First-principles data

La2Zn2In3 (P2_1/m), neutral indium monovacancy (6-fold site), periodic cell with 28 atoms | r2SCAN+SOC | DOS near E_F (about ±0.4 eV): 0.467 states/eV per atom
Ti3C2O (C2/m), tin-on-titanium substitution (site 1 of 2), 1/18 substitution | HSEsol | DOS near E_F (about ±0.4 eV): 0.240 states/eV per atom
ScZn2Ga2 (I4/mmm), thallium-on-gallium substitution, 1/10 substitution | HSE06 hybrid DFT | DOS near E_F (about ±0.4 eV): 0.208 states/eV per atom
Sc10TaGe5 (Amm2), intermediate pair | DFT (PBEsol) | DOS near E_F (about ±0.4 eV): 0.837 states/eV per atom
MoNi7 (P-6m2), neutral antisite molybdenum on the nickel sublattice (site 3 of 3), periodic cell with 24 atoms | HSEsol | DOS near E_F (about ±0.4 eV): 0.675 states/eV per atom
γ-titanium aluminide (P4/mmm), chromium-on-titanium substitution, 1/16 substitution | r2SCAN meta-GGA | DOS near E_F (about ±0.4 eV): 0.783 states/eV per atom
MnPtPd2 (P4/mmm), chromium-on-manganese substitution, 1/8 substitution | r2SCAN+rVV10 | DOS near E_F (about ±0.4 eV): 0.845 states/eV per atom | electron spin polarization in an energy window around E_F: 1.48 % | net spin magnetization integrated over the cell: 37.29 μ_B | maximum local spin moment: 4.231 μ_B
Rh3Pt (Pm-3m) | DFT (PBEsol) | DOS near E_F (about ±0.4 eV): 1.478 states/eV per atom
Ag5Al3 (C2/m) | HSE06 hybrid DFT | DOS near E_F (about ±0.4 eV): 0.203 states/eV per atom
ordered Ba0.5Sr0.5MgSi (P4mm) | DFT (PBEsol) | DOS near E_F (about ±0.4 eV): 0.168 states/eV per atom
Ti3V2Al (Cmmm) | vdW-DF2 | DOS near E_F (about ±0.4 eV): 1.691 states/eV per atom
Y2TiPt3Al4 (P-4m2), neutral aluminum monovacancy (site 3 of 3), periodic cell with 30 atoms | HSE06 hybrid DFT | DOS near E_F (about ±0.4 eV): 0.550 states/eV per atom
In2BiS (Fddd) | r2SCAN meta-GGA | DOS near E_F (about ±0.4 eV): 0.290 states/eV per atom
Ga4N2AsSb (P-4m2), tellurium-on-antimony substitution, 1/4 substitution | rev-vdW-DF2 (remark: doubtful) | DOS near E_F (about ±0.4 eV): 0.192 states/eV per atom
TaSi2 (P3212), K substituting for Ta, 1 in 9 | SG4 | DOS near E_F (about ±0.4 eV): 0.289 states/eV per atom
Mn3IrSi (P213) | HSE06 hybrid DFT | DOS near E_F (about ±0.4 eV): 0.320 states/eV per atom | electron spin polarization in an energy window around E_F: -16.46 % | maximum local spin moment: 3.884 μ_B; vs lab value: ordered moment = 2.97 μB (for Mn, 10 K, neutron powder diffraction)
Nb3MoRu (C2/c), tungsten-on-molybdenum substitution, 1/6 substitution | HSEsol | DOS near E_F (about ±0.4 eV): 0.336 states/eV per atom
Cr3Mn3Te8 (R-3m) | optPBE-vdW | DOS near E_F (about ±0.4 eV): 0.594 states/eV per atom | electron spin polarization in an energy window around E_F: -6.90 % | maximum local spin moment: 4.087 μ_B
Co2ZrSi2 (I4/mmm), iridium-on-cobalt substitution, with 10% iridium | MS0 | DOS near E_F (about ±0.4 eV): 0.402 states/eV per atom
Ca2Cu3Ga (P6_3/mmc) | BEEF-vdW | DOS near E_F (about ±0.4 eV): 0.460 states/eV per atom
D022 vanadium trialuminide, cadmium-on-vanadium substitution, 1/9 substitution | DFT-LDA | DOS near E_F (about ±0.4 eV): 0.405 states/eV per atom
ditantalum nitride (Ta2N) (P-31m) | optB88-vdW | DOS near E_F (about ±0.4 eV): 0.381 states/eV per atom
Ni5Sn3 (Cmmm) | DFT (PBEsol) | DOS near E_F (about ±0.4 eV): 0.551 states/eV per atom
Y4AuAl3 (P4/mmm), neutral yttrium monovacancy (14-fold site), periodic cell with 32 atoms | HISS | DOS near E_F (about ±0.4 eV): 0.390 states/eV per atom
AgSnBi (R-3m), neutral tin monovacancy, periodic cell with 24 atoms | HSE06 hybrid DFT | DOS near E_F (about ±0.4 eV): 0.246 states/eV per atom
A15 V3Pd (Pm-3n) | rev-vdW-DF2 | DOS near E_F (about ±0.4 eV): 1.388 states/eV per atom
Sc5Al3 (P4/mmm), neutral antisite scandium on the aluminum sublattice (site 1 of 2), periodic cell with 32 atoms | r2SCAN+rVV10 | DOS near E_F (about ±0.4 eV): 0.896 states/eV per atom
PtNiGe (P4/nmm), neutral Ni-on-Ge antisite, 24-atom cell | DFT (PBEsol) | DOS near E_F (about ±0.4 eV): 0.547 states/eV per atom | electron spin polarization in an energy window around E_F: -24.91 % | net spin magnetization integrated over the cell: 1.521 μ_B | maximum local spin moment: 0.713 μ_B
V2MoSi (P4_2/mmc), neutral silicon monovacancy, periodic cell with 32 atoms | r2SCAN+D3(BJ)-ATM (remark: doubtful: the average over energy may be far from the value at the Fermi level itself, and can even change the other way) | DOS near E_F (about ±0.4 eV): 0.876 states/eV per atom
SnZnCrSe4 (Imma), In substituting for Sn, 1 in 4 | r2SCAN+rVV10 | DOS near E_F (about ±0.4 eV): 0.280 states/eV per atom | electron spin polarization in an energy window around E_F: 35.80 % | net spin magnetization integrated over the cell: 11.77 μ_B | maximum local spin moment: 3.159 μ_B
Zr2GaN (P6_3/mmc) | WC | DOS near E_F (about ±0.4 eV): 0.362 states/eV per atom
V3Al2C (P4_132), nitrogen-on-carbon substitution, 1/4 substitution | OFR2 | DOS near E_F (about ±0.4 eV): 0.523 states/eV per atom